First-principles data

## R8 Si
PBE results
remark: doubtful
polycrystalline shear modulus in the Voigt-Reuss-Hill approximation: 63.97 GPa
E_Hill: 151.5 GPa
ν_H: 0.184
Vickers hardness (empirical model): 9.660 GPa
polycrystalline longitudinal sound velocity: 8.037 km/s
S-wave velocity of the polycrystalline material: 5.000 km/s
lab value: Si (Fd-3m): shear modulus = 66.2 GPa, microindentation hardness = 1150 kgf/mm², or 11.28 GPa, longitudinal speed of sound = 9.04 km/s, transverse speed of sound = 5.35 km/s (298 K, isotropic average from elastic moduli); Si (diamond cubic, Fd-3m): Poisson's ratio = 0.28 (300 K, (100) orientation); Si (phase not stated): Young's modulus = 160 GPa (polycrystal, microscale structure)

## ordered PdGe0.5Si0.5 (P21/m)
PET-OMat-S (machine-learned potential) results
ΔH_f: -0.49 eV atom⁻¹

## Cr1 O3 (Ama2), under biaxial strain of +1.6% in the (010) plane
PBE+D3(BJ) results
remark: doubtful
electron effective mass m*: 6.71 m_0

## Fe4 Ge1 K2 O9 (C2)
PBE+U results
computed band gap on the k-point mesh, which may exceed the true gap (0 if below 0.1 eV): 2.41 eV

## r-BN (R3m)
GFN1-xTB (tight binding) results
bulk modulus B: 126 GPa
lab value: bulk modulus = 33.4 GPa (rhombohedral, energy-dispersive XRD)

## Al (I4/mmm)
PBE results
V/N: 17.0 Å³/atom
lab value: Al (Fm-3m): volume = 16.60 Å³/atom (diffraction)

## W3MoSe8 (Imm2)
r²SCAN+rVV10 results
hole conductivity effective mass (directional harmonic mean): 0.812 m_0

## alpha-berlinite (AlPO4), strained +1.2% in shear between [1-100] and [11-20]
PBE results
electron effective mass m*: 0.52 m_0

## Zr2TiN3 (Immm)
PET-OMat-S (machine-learned potential) results
ΔH_f: -1.76 eV atom⁻¹

## MnCo2Ge (Fm-3m)
r2SCAN results
V/N: 11.5 Å³/atom

## Al2 Nb1 (P6/mmm)
RPBE results
V/N: 16.7 Å³/atom

## Nb1 O5 Ta1 (Pm)
MACE-MPA-0 (machine-learned potential) results
remark: doubtful
ΔH_f: -2.88 eV atom⁻¹

## Sr2HfTiO6 (P4/mmm)
PBE results
ΔH_f: -3.25 eV atom⁻¹

## N2 Na1 Ta1 (R-3m), under biaxial strain of +1.5% in the (0001) plane
r2SCAN results
V/N: 12.2 Å³/atom

## O2 Zr1 (P42/nmc), under biaxial strain of +1% in the (110) plane
GW (G0W0@PBE) results
computed bandgap: 5.50 eV
lab value: unstrained O2 Zr1 (tetragonal, P42/nmc): band gap = 5.8 eV

## Au1 Cu1 Sn2 (P-3m1)
PET-MAD-S 1.6 (machine-learned potential) results
ΔH_f: -0.07 eV atom⁻¹

## Fe7CoNi6 (P4/mmm)
r2SCAN results
electronic DOS in a window of about ±0.4 eV centered on the Fermi energy: 0.616 states/eV per atom
degree of spin polarisation around E_F: -58.89 %
largest on-site spin moment: 2.861 Bohr magnetons

## As1 O3 Pb1 (Fm-3m)
PBEsol results
remark: doubtful
hole conductivity effective mass (directional harmonic mean): 5.774 m_0

## Ni2 Pd1 Pt1 Si4 (Pm), +1.5% uniaxial deformation along [010]
PBEsol results
lattice parameter a: 5.321 Å
b-axis length: 3.469 Å
lattice parameter c: 5.757 Å
density ρ: 8.301 g/cm³
mean nearest-neighbour (NN) spacing: 2.320 Å
minimum first-shell distance around Si: 2.296 Å

## rock-salt CrN (Fm-3m), -3% uniaxial strain along [111]
PBE results
remark: not the ground state; doubtful
energy relative to the unstrained structure: 5.741 meV atom⁻¹

## Al1 As3 Ga2 (P3m1), under biaxial strain of +2.4% in the (0001) plane
GFN1-xTB (tight binding) results
min. optical phonon freq. at Γ (imag. as negative): 45.11 1/cm

## cubic PdS2
r²SCAN+rVV10 results
V/N: 17.1 Å³/atom
lab value: PdS2 (Pbca): volume = 18.99 Å³/atom (diffraction)

## Cs4 Ni1 Pd1 Sb4 (C2/m), fixed Cs4PdNiAs4 cell
HSE06 results
remark: doubtful: the step to a band edge, which was taken from another method's bands, may not hold here
computed bandgap: 0.81 eV

## CoAl (Cm), -2% biaxial strain in the (010) plane
PBEsol results
electronic DOS in a window of about ±0.2 eV centered on the Fermi energy: 0.837 states/eV per atom
degree of spin polarisation around E_F: -18.29 %
largest on-site spin moment: 0.353 Bohr magnetons
avg. in-plane stress (+ = tension): -6.171 GPa

## PdNi3Ag2Sn2 (Pm)
SevenNet-l3i5 (machine-learned potential) results
V/N: 15.6 Å³/atom

## Hf1 O4 Si1 (P63mc)
r2SCAN results
electron effective mass m*: 0.64 m_0

## Ta2Si2CGe3 (Cmm2), on the lattice of Pb2Si2CGe3
PBE results
computed bandgap: 0.00 eV

## W2S3Se (P3m1), -0.5% biaxial strain in the (0001) plane
PBE results
computed bandgap: 0.85 eV

## Ca3 Si1 Te1 (P-6m2)
r2SCAN results
density ρ: 3.027 g/cm³
mean nearest-neighbour (NN) spacing: 3.107 Å
lattice parameter a: 4.829 Å
lattice parameter c: 7.495 Å
mean distance between the tellurium site and the 7 closest atoms: 3.380 Å

## ordered Hf0.25Zr0.5Ti0.25O2 (C222), under biaxial strain of +1.2% in the (001) plane
SevenNet-0 (machine-learned potential) results
energy relative to the unstrained structure: 2.178 meV atom⁻¹
avg. in-plane stress (+ = tension): 2.090 GPa

## LaMnZn2 (P4/mmm)
SevenNet-l3i5 (machine-learned potential) results
remark: without LO-TO splitting
highest-frequency Γ mode without LO–TO splitting: 169 1/cm

## PbTiO3 (Pm-3m), at 5 GPa
r2SCAN results
hole conductivity effective mass (directional harmonic mean): 0.434 m_0